Q: What does GGA-PBE give for RhNb (P4/mmm)?
A: The calculated density is 10.24 g/cm^3, the nearest-neighbor distance averaged over all atoms is 2.801 Å, the a-axis length is 2.864 Å, the c is 3.870 Å and the average of the 14 shortest interatomic distances from the Rh site is 2.972 Å.
When it is measured, a = 2.842, c = 3.809 Å (diffraction).

Task: estimate the GGA-PBE result for MgCu2-type W2Zr (-2.4% biaxial strain in the (001) plane).
Answer: calculated density 13.91 g/cm^3, nearest-neighbor distance averaged over all atoms 2.798 Å, shortest W–neighbor distance in the first coordination shell 2.642 Å, first-shell W bond distance (max.) 2.709 Å and strain component in the direction normal to (001) 2.551 %
In the lab, unstrained W2Zr (Cu2Mg type, Fd-3m) shows a density of 14.31 g/cm³.

Task: estimate the DFT-LDA result for wurtzite ZnSe.
Answer: effective mass of electrons 0.10 m₀
In experiments on ZnSe (zincblende, F-43m), the electron mass is 0.14 m_e.

Q: What does GGA-PBE give for Co6Cr6C (Fd-3m)?
A: The ΔHf is 0.12 eV/atom.